BaSrHfTiO6 (space group #216), neutral Sr antisite on the Hf site (Sr_Hf), vs. pure elements, 40 atoms/cell / vdW-DF-cx (remark: doubtful: it includes the strain energy of another functional's geometry) / E_form 8.03 eV
2H-vanadium ditelluride (space group #194) / LDA / mean atomic volume 23.9 Å³ per atom [experiment: VTe2 (C2/m): volume = 24.47 Å³/atom (diffraction)]